Computed values

We ran PET-MAD-S 1.6 (machine-learned potential) on tetragonal SrLa2Hg3 in P4/mmm (+3% shear strain between [100] and [001]) and found that its frequency of the lowest Γ-point optical mode (negative values denote imaginary frequencies) is 38.11 1/cm.

When CsMg2Cd2As3 in P4mm is calculated with SCAN, the CBM effective mass is 0.27 m_e.

When Rb5AuO2Te in P4/mmm is calculated with SevenNet-l3i5 (machine-learned potential) (remark: without LO-TO splitting), the ω_max(Γ) is 541 1/cm.

When rhombohedral C5N4 in R3c (at 1 GPa) is calculated with r2SCAN+D3(BJ) (remark: without LO-TO splitting), the ω_max(Γ) is 2371 1/cm.

When tetragonal SrCu2O2 in I41/amd is calculated with PBEsol, the average nearest-neighbour interatomic distance is 1.953 Å, the unit cell dimension a is 5.419 Å and the mean separation ⟨d⟩ between strontium and its 6 closest neighbors is 2.617 Å. As measured, it has a = 5.469, c = 9.826 Å (powder).

We ran r2SCAN on tetragonal Au2AgIn in P4/mmm and found that its formation energy is -0.13 eV per atom.

When cubic magnesium telluride in F-43m (+0.8% biaxial strain in the (001) plane) is calculated with HSE06, the calculated E_gap is 3.20 eV. Experimentally, unstrained MgTe (F-43m) has a band gap of 3.6 eV.

When tetragonal RbAgCl2 in P4/nmm is calculated with PBEsol, the average volume per atom is 28.6 A^3/atom.

When tetragonal Mg4Cu3In in P4/mmm is calculated with PBEsol, the average DOS within approximately ±0.2 eV of the Fermi level is 0.280 states/eV per atom.

When tetragonal MgCdPb2P4 in I-4 is calculated with r2SCAN, the density ρ is 5.235 g/cm³, the average nearest-neighbour interatomic distance is 2.568 Å, the unit cell dimension a is 5.992 Å, the lattice parameter c is 11.93 Å and the average distance from the Pb site to its 4 nearest neighbors is 2.619 Å.

We ran optB88-vdW on tetragonal La5Ag in P4/mmm and found that its frequency of the lowest Γ-point optical mode (negative values denote imaginary frequencies) is 39.74 1/cm.

We ran HSE06 on trigonal Ti3VAl2N2 in P3m1 and found that its average DOS within approximately ±0.2 eV of the Fermi level is 0.389 states/eV per atom.

When tetragonal CsRbH2Br4 in I422 is calculated with WC, the frequency of the lowest Γ-point optical mode (negative values denote imaginary frequencies) is 28.28 1/cm.

We ran r2SCAN on tetragonal ScY3Ag2 in P4/mmm (on the lattice of LaY3Ag2) and found that its average nearest-neighbour interatomic distance is 3.264 Å and its average distance from the Sc site to its 12 nearest neighbors is 3.608 Å.

We ran SCAN on monoclinic Sn3SiGe4 in Cm (at 2 GPa) and found that its average DOS within approximately ±0.2 eV of the Fermi level is 0.084 states/eV per atom.

We ran PBEsol on TaRuAl in Cmcm and found that its average volume per atom is 15.5 A^3/atom.

When tetragonal ZrCo2BSi in I4mm is calculated with PBEsol, the average volume per atom is 11.5 A^3/atom.

We ran r2SCAN on orthorhombic Fe4Co2Al3Si3 in Imm2 and found that its average volume per atom is 10.6 A^3/atom.

We ran PBEsol on CoNi7 in Fm-3m (on the lattice of CoIr7) and found that its calculated E_gap is 0.00 eV.

We ran r2SCAN on tetragonal MgPtIn in I4mm and found that its average volume per atom is 17.9 A^3/atom.

When Mg2Sc2Au3Zn in P-4m2 is calculated with HSE06, the formation energy is -0.65 eV per atom.

When InAl5P3Sb3 in P3m1 is calculated with PBEsol, the formation energy is -0.22 eV per atom.

When tetragonal Mn3Co4Ge in I4/mmm is calculated with HSE06, the average DOS within approximately ±0.2 eV of the Fermi level is 0.363 states/eV per atom, the spin polarization near EF is -26.01 % and the largest atomic spin magnetic moment is 3.858 μ_B.

We ran TM on BaTa2O6 in P4/mmm and found that its formation energy is -3.03 eV per atom.